First-principles data

Within GGA-PBE, a freestanding sheet of SnMoS4 is found to have a workfunction of 5.71 eV. orthorhombic AlGaLi2O4 in C2221 (under biaxial strain of +1% in the (001) plane) was studied in SevenNet-0+D3(BJ) (machine-learned potential), where its cell volume per atom equals 11.0 Å³/atom. Within GGA-PBE, trigonal Zr2GeSiO8 in P3m1 (remark: doubtful: it includes the strain energy of another functional's geometry) is found to have a ΔEf of -2.58 eV atom⁻¹. Within GGA-PBEsol, orthorhombic MoWO6 in Pmm2 (-0.75% uniaxial strain parallel to [001]) is found to have an a-axis length of 3.769 Å, a length of lattice vector b of 7.500 Å, a cell length c of 3.923 Å, a density of 5.627 g cm⁻³, an avg. NN distance rNN of 1.819 Å and a smallest first-neighbour distance of tungsten of 1.770 Å. rocksalt RbI in Fm-3m was studied in r²SCAN, where its m.p. equals 820.7 K. Experimentally, RbI (Fm-3m) has a melting point of 641 °C. Within LDA, SnSi3 in P-4m2 is found to have a cell volume per atom of 22.9 Å³/atom. trigonal ZnCdSSe in P3m1 (under biaxial strain of +1.5% in the (0001) plane) was studied in r²SCAN, where its calculated bandgap equals 1.32 eV. As measured, Cd0.5Zn0.5S0.5Se0.5 (wurtzite, P63mc) has a band gap of 2.45 eV (film, 300 K, optical transmission). Within r²SCAN, MnCuCo2Pt2Ni2 in P4/mmm is found to have a net spin moment of 1.16 μB/atom. orthorhombic GeSiO4 in C2221 (under biaxial strain of -0.5% in the (010) plane) was studied in HSE06+D3(BJ), where its calculated bandgap equals 6.31 eV. rhombohedral GeSi4C5 in R3m was studied in GFN1-xTB (tight binding), where its harmonic average of the effective mass of holes over crystal directions equals 0.839 m₀. Within GFN1-xTB (tight binding), Ga2Al5As7 in C2 (C2 order with 48% unlike pairs) is found to have a cell volume per atom of 22.3 Å³/atom. WMoCo6 in P-6m2 was studied in GGA-PBE, where its net spin moment equals 0.23 μB/atom. Within r²SCAN, Mn2FeCo in Pmmm (remark: doubtful: it includes the strain energy of another functional's geometry) is found to have a ΔEf of 0.16 eV atom⁻¹. monoclinic Al7Ni in C2/m was studied in EAM (force field), where its cell volume per atom equals 15.2 Å³/atom. hexagonal PtCr3 in P63/mmc was studied in rVV10, where its density of states N(E) averaged over approximately EF ± 0.2 eV equals 1.216 states/eV per atom. Within GGA-PBE, monoclinic SiGe in Cm is found to have a calculated smallest direct gap of 0.992 eV. trigonal HgMnPI in P3m1 was studied in r²SCAN, where its net spin moment equals 0.75 μB/atom. Within LDA, ScPd4AuZn2 in R-3m (remark: doubtful: it includes the strain energy of another functional's geometry) is found to have a ΔEf of -0.60 eV atom⁻¹. Within GGA-PBE, monoclinic GeCdZn4O6 in Cm is found to have a ΔEf of -1.22 eV atom⁻¹. Within GW (G₀W₀@PBE), orthorhombic SnGeSeTe in Pmn21 (-0.75% uniaxial strain parallel to [100]) is found to have a calculated smallest direct gap of 0.765 eV. δ-WN in P-6m2 (under biaxial strain of -1% in the (11-20) plane) was studied in GGA-PBE, where its calculated bandgap equals 0.00 eV. Within GGA-PBE, a freestanding sheet of TiZrTe4 (in-plane strain: -1.2%, biaxial) is found to have a strain energy per atom of 2.817 meV/atom and an average in-plane stress σ2D (+ tensile, − compressive) of -0.617 N/m. A freestanding sheet of ZrHf2S2Se4 (+0.75% in-plane uniaxial strain perpendicular to the shortest lattice vector) was studied in GGA-PBEsol, where its ionization energy equals 5.66 eV. Within CHGNet 0.3.0 (machine-learned potential), tetragonal Al2NiPt in P4/mmm (sheared by +3.38% between the [010] and [001] axes) is found to have a strain energy per atom of 2.591 meV/atom and a shear stress of 1.876 GPa.